Crystal & Symmetry & System & Theory & Remark & Result & experimental value \\
\hline
YAlCl$_6$ & #5 & - & r2SCAN+D3(BJ)-ATM+SOC & - & cell volume per atom 26 Å^3/atom & - \\
Y$_2$Ni$_2$Te & #187 & - & DFT-PBEsol & without LO-TO splitting & highest-frequency Γ mode without LO–TO splitting 257 1/cm & - \\
Y$_2$ZnCo$_3$ & #166 & - & MS1 & doubtful: it relaxed to a cell whose proportions differ from the given one's by over 8% & D(E) averaged from about 0.2 eV below to about 0.2 eV above E$_F$ 0.713 states/eV per atom; spin polarization ratio near the Fermi energy -6.08 %; largest on-site spin moment 1.553 μ_B & - \\
FeO & #63 & - & SevenNet-l3i5 (machine-learned potential) & doubtful: it relaxed to a cell whose proportions differ from the given one's by over 8% & cell volume per atom 12 Å^3/atom & FeO (R-3m): volume 10.04 Å³/atom (12 K, diffraction) \\
Hf$_2$NbAs & #123 & - & DFT-PBEsol & without LO-TO splitting & highest-frequency Γ mode without LO–TO splitting 209 1/cm & - \\
V$_2$Fe & #164 & pressurized to 7.5 GPa & HISS & - & theoretical E$_{gap}$ 0.0 eV & - \\
TiRh2Ga & I4/mmm & - & PET-OMat-S (machine-learned potential) & - & Hill shear modulus 81.65 GPa; Young's modulus (Voigt–Reuss–Hill average) 214.8 GPa; c$_{11}$ 276.2 GPa; c$_{12}$ 148.2 GPa; c$_{13}$ 159.0 GPa; c$_{33}$ 260.7 GPa & - \\
ordered Ba$_{0.25}$Ca$_{0.75}$Te & #123 & - & DFT-PBEsol & - & cell volume per atom 34 Å^3/atom & - \\
LiVCoAl & #216 & - & DFT-PBEsol & doubtful: the gap is so narrow that the bands may be inverted & reciprocal of the direction-averaged inverse hole effective mass 0.377 mₑ & - \\
CsSbTe$_2$ & #160 & - & DFT-PBEsol & - & lowest optical phonon frequency at Γ (imaginary shown as negative) 47.89 1/cm & - \\
BaMg$_2$Zn$_2$ & #65 & - & DFT-HSE06 & - & cell volume per atom 26 Å^3/atom & - \\
B$_5$N$_3$As$_2$ & #44 & - & mBEEF & - & ΔE$_f$ -0.3 eV/atom & - \\
Cs$_2$KBr$_3$ & #164 & - & DFT-HSE06 & - & ΔE$_f$ -1.9 eV/atom & - \\
Co$_2$NiPt$_3$Cu$_6$ & #12 & - & DFT-r2SCAN & - & cell volume per atom 13 Å^3/atom & - \\
Pb$_2$SnSSe$_2$ & #164 & biaxial ε$_∥$ = +1%, (10$\bar{1}$0) plane & optB86b-vdW & - & energy difference ΔE with respect to the unstrained lattice 1.401 meV atom⁻¹; avg. in-plane stress (+ = tension) 0.834 GPa & - \\
ordered Ag$_2$TiSe$_{0.5}$S$_{0.5}$Te$_2$ & #8 & - & DFT-r2SCAN & - & effective mass of electrons 0.64 mₑ & - \\